[PBE+D3(BJ)] monoclinic ordered Al0.5Ga0.5Cl3 in C2, No. 5: V/N = 23 Å³ per atom
[non-SCC DFTB (tight binding)] orthorhombic tridymite (SiO2) in C2221: V/N = 14 Å³ per atom [measured: volume 15.08 Å³/atom (diffraction)]
[MACE-MPA-0 (machine-learned potential)] orthorhombic MnCoSi in Pnma, No. 62: V/N = 12 Å³ per atom [measured: volume 12.34 Å³/atom (diffraction)]
[MACE-MPA-0 (machine-learned potential)] BaSrZrTiO6 in Pm: V/N = 14 Å³ per atom
[PET-MAD-S 1.6 (machine-learned potential)] Sn2GeSi3N8 in R3m: V/N = 10 Å³ per atom
[MACE-MPA-0 (machine-learned potential)] orthorhombic SrCa3As2H2 in Fmmm, No. 69: V/N = 23 Å³ per atom
[DFT-PBEsol] trigonal Ga3PAs2 in P3m1, No. 156: V/N = 22 Å³ per atom
[DFT-PBE] Cd2TeSe in P-4m2: V/N = 33 Å³ per atom
[DFT (LDA)] orthorhombic PbGa2O4 in Ama2, No. 40: V/N = 15 Å³ per atom [measured: volume 15.07 Å³/atom (diffraction)]
[MACE-MPA-0 (machine-learned potential)] Al8C4SO3 in R3m (remark: doubtful: it relaxed to a cell whose proportions differ from the given one's by over 8%): V/N = 14 Å³ per atom
[DFT-PBE] wurtzite aluminum nitride in P6_3mc, No. 186: V/N = 11 Å³ per atom [measured: volume 10.43 Å³/atom (diffraction)]
[SevenNet-0 (machine-learned potential)] orthorhombic Nb3O7F in Cmmm, No. 65: V/N = 13 Å³ per atom
[DFT (LDA)] monoclinic Ga4AlAs3Sb2 in Cm, No. 8: V/N = 25 Å³ per atom
[DFT-PBE] monoclinic VMoCo3Ni in C2, No. 5: V/N = 12 Å³ per atom
[DFT (LDA)] fcc tin: V/N = 26 Å³ per atom [measured: Sn (I41/amd): volume 27.05 Å³/atom (diffraction)]
[SevenNet-l3i5 (machine-learned potential)] tetragonal BaMn2Sb2 in I4/mmm, No. 139 (remark: not the ground state): V/N = 27 Å³ per atom
[PET-OMat-S (machine-learned potential)] orthorhombic Ag3Sn: V/N = 19 Å³ per atom [measured: volume 18.49 Å³/atom (diffraction)]
[DFT-PBE] monoclinic Al2Ga2PAs2Sb in P2, No. 3: V/N = 24 Å³ per atom
[MACE-MPA-0 (machine-learned potential)] TiCo3N in Pm-3m: V/N = 10 Å³ per atom
[GFN1-xTB (tight binding)] hexagonal NbWMo2S8 in P-6m2, No. 187: V/N = 17 Å³ per atom
[PET-OMAD-S (machine-learned potential)] orthorhombic ordered AlP0.8As0.2 in Imm2, No. 44: V/N = 21 Å³ per atom
[PET-MAD-S 1.6 (machine-learned potential)] Sn4Se7S in P1: V/N = 31 Å³ per atom
[SevenNet-0 (machine-learned potential)] triclinic BaSr3In4O10 in P1, No. 1: V/N = 17 Å³ per atom
[rigid-ion Morse (force field)] orthorhombic ordered Ge0.5Sn0.5O2 in Pmmm, No. 47: V/N = 11 Å³ per atom
[PET-OMat-S (machine-learned potential)] orthorhombic In2Ga3P2As3 in Imm2, No. 44: V/N = 25 Å³ per atom
[PET-MAD-S 1.6 (machine-learned potential)] Au2Ag in P-3m1: V/N = 18 Å³ per atom
[PET-OMat-S (machine-learned potential)] tetragonal potassium hexachlorotantalate(IV) (K2TaCl6) in I4/mmm, No. 139: V/N = 29 Å³ per atom [measured: K2TaCl6 (Fm-3m): volume 27.72 Å³/atom (293 K, diffraction)]
[DFT-PBE] hexagonal TiSiC2 in P6_3mc, No. 186: V/N = 12 Å³ per atom
[DFT-PBE] rhombohedral indium(III) oxide: V/N = 13 Å³ per atom [measured: volume 12.61 Å³/atom (diffraction)]
[MACE-MPA-0 (machine-learned potential)] tetragonal InAl2AsSb2 in I-4m2, No. 119: V/N = 29 Å³ per atom
[DFT-PBE] orthorhombic ZrVCo2Si2 in Pmn2_1, No. 31: V/N = 13 Å³ per atom
[DFT-PBE] Sb4Se3Te3 in C2/m: V/N = 32 Å³ per atom